DFT results

RuAg3Co2 [P2/m, monoclinic] by PBEsol => atomic volume 14 Å³/atom
MnFePtCo5 [Pmmm] by PBE => atomic volume 12 Å³/atom
rock-salt scandium arsenide [Fm-3m, cubic] by r2SCAN => atomic volume 21 Å³/atom; vs experiment: volume 20.39 Å³/atom (diffraction)
ZrTiS4 [I-4m2] by PET-OMat-S (machine-learned potential) => atomic volume 23 Å³/atom
Ni2InSb [Fm-3m], at 4 GPa by PBE => atomic volume 16 Å³/atom
CdNSe3 [C2/m, monoclinic] by PBE+D3(BJ) => atomic volume 22 Å³/atom
ScInN2 [P4/mmm], at 4.5 GPa by PBEsol => atomic volume 12 Å³/atom
Al3Sc2InN6 [Amm2, orthorhombic] by PET-OMAD-S+D3(BJ) (machine-learned potential) => atomic volume 10 Å³/atom
AlB5N6 [Amm2, orthorhombic], 1 GPa by GFN1-xTB (tight binding) => atomic volume 10 Å³/atom
NaBSe2 [Amm2] by PBE => atomic volume 26 Å³/atom
Cu2Se (copper(I) selenide) [Pn-3m, cubic] by LDA => atomic volume 22 Å³/atom; vs experiment: Cu2Se (F-43m): volume 16.60 Å³/atom (diffraction)
Li4Ag3VO6 [R3] by PBE+U => atomic volume 12 Å³/atom
Ba2SrZr3O9 [P4/mmm] by MACE-MPA-0 (machine-learned potential) => atomic volume 15 Å³/atom
Ti2Si3C5 [R3m], -1.5% biaxial strain in the (0001) plane by MACE-MPA-0 (machine-learned potential) => atomic volume 11 Å³/atom
Li3Fe3Se4 [Cm, monoclinic], biaxial ε∥ = -3%, (001) plane by PBEsol => atomic volume 17 Å³/atom
TaZrCN [P3m1] by PBEsol => atomic volume 12 Å³/atom
BiSb [P63mc] by PBE+D4 => atomic volume 40 Å³/atom
CaSrF4 [R-3m] by PBEsol => atomic volume 15 Å³/atom
ZrHfGe2O8 [I-4, tetragonal], biaxial ε∥ = +2.25%, (100) plane by PBEsol => atomic volume 11 Å³/atom
molybdomenite (lead selenite), biaxial ε∥ = -0.8%, (001) plane by rVV10 => atomic volume 16 Å³/atom; vs experiment: unstrained PbSeO3 (P21/m): volume 16.00 Å³/atom (diffraction)
vacancy-ordered double perovskite rubidium hexachlorotellurate, biaxial ε∥ = -3.6%, (001) plane by PET-MAD-S 1.6 (machine-learned potential) => atomic volume 29 Å³/atom; vs experiment: unstrained Rb2TeCl6 (Fm-3m): volume 29.77 Å³/atom (diffraction)
cubic Laves phase Al2Lu [Fd-3m, cubic], biaxial ε∥ = +1.5%, (001) plane by PBE => atomic volume 20 Å³/atom
Al3CuPt4 [P3m1, trigonal] by MACE-MPA-0 (machine-learned potential) => atomic volume 15 Å³/atom
Cu3Au-type Cu3Pt by CHGNet 0.3.0 (machine-learned potential) => atomic volume 13 Å³/atom